Within DFT (r2SCAN), the (110) face of Cs₂TaBr₂I₄ [#12] (12.9 Å thick film) (remark: doubtful: it includes the strain energy of another functional's geometry) is found to have a surface energy γ of 0.07 J/m^2.
P substituting for Te (next to 1 Cu and 2 Pd) in PdCuTe4 [P2/m] (1 in 32) was studied in r2SCAN+SOC, where its density of electronic states g(E) within roughly 0.4 eV on either side of the Fermi level equals 0.492 states/eV per atom.
Substitutional As on the Pb site in galena (lead(II) sulfide) (substituted fraction x = 1/16) was studied in LAK (remark: doubtful: it includes the strain energy of another functional's geometry), where its energy of substitution equals 2.43 eV.
Within r2SCAN+rVV10, substitutional Ge on the O site (site 1 of 2) in trirutile Ta₂VO₆ (substituted fraction x = 1/24) (remark: not the ground state) is found to have a total spin magnetic moment of the cell of 12 Bohr magnetons and a max. atomic spin moment m_s of 2.273 Bohr magnetons.
Within hybrid DFT (HSE06), substitutional Hf on the Ti site in columbite titanium dioxide (substituted fraction x = 1/16) is found to have a computed largest gap near E_F of 4.249 eV and a computed electronic gap between occupied and empty levels of 4.249 eV. In experiments on TiO2 (Pbcn), the optical gap is 3.18 eV (nanostructure, roughly, taken as an indirect gap, at an unstated temperature, by EELS and diffuse reflectance, on a nanocrystalline powder).
Within DFT-PBEsol, a (100) film of FeIrB (about 8 Å thick (on the ordered crystal's own axes)) is found to have a computed E_g of 0.00 eV.
RhCu4Ag4 [I4/mmm] was studied in MACE-MPA-0 (machine-learned potential), where its Hill-averaged shear modulus G_H equals 38.73 GPa, its Young's modulus (Voigt–Reuss–Hill average) equals 104.4 GPa, its elastic stiffness constant C11 equals 185.8 GPa, its elastic stiffness constant C12 equals 58.52 GPa, its elastic stiffness constant C13 equals 98.91 GPa and its elastic stiffness constant C33 equals 146.1 GPa.
A thin (100)-oriented layer of Sc₅SbSe₅ (≈12-Å-thick layer, indices in the ordered crystal's lattice basis) was studied in optB88-vdW, where its work function Φ equals 4.04 eV.
Within rev-vdW-DF2, MoWO6 [P-1] is found to have a volume of 12.8 Å3/atom.
tetragonal YC2 [I4/mmm] was studied in HISS, where its density of electronic states g(E) within roughly 0.4 eV on either side of the Fermi level equals 0.210 states/eV per atom.
Substitutional Te on the Se site in NiAs-type titanium monoselenide (substituted fraction x = 1/18) was studied in GFN1-xTB (tight binding), where its density of electronic states g(E) within roughly 0.4 eV on either side of the Fermi level equals 3.817 states/eV per atom.
Within AM05, Sc₂Ni₂Si [#15] (remark: doubtful: it includes the strain energy of another functional's geometry) is found to have an E_form of -0.74 eV atom⁻¹.
Neutral antisite Rh on the Cu sublattice in LaRh₂Cu₄ [#139] (calculated in a cell of 28 atoms) was studied in DFT-PBEsol, where its density of electronic states g(E) within roughly 0.4 eV on either side of the Fermi level equals 0.780 states/eV per atom.
Within hybrid DFT (HSE06), the (001) face of cotunnite-type manganese(II) fluoride (6.9 Å thick film) (remark: not the ground state) is found to have a magnetic moment of 1.67 μB per atom.
Within hybrid DFT (HSE06), neutral antisite Ge on the Si sublattice (site 1 of 3) in ordered Sn₀.₅Ge₀.₂₅Si₀.₂₅ [#8] (24-atom host supercell, chemical potentials taken from the elemental phases) (remark: doubtful: it includes the strain energy of another functional's geometry) is found to have a formation enthalpy of -0.16 eV.
Se substituting for As (site 2 of 4) in BaIn2As2 [P2/m] (1 in 16) was studied in hybrid DFT (HSE06) (remark: doubtful), where its energy of substitution equals 0.02 eV.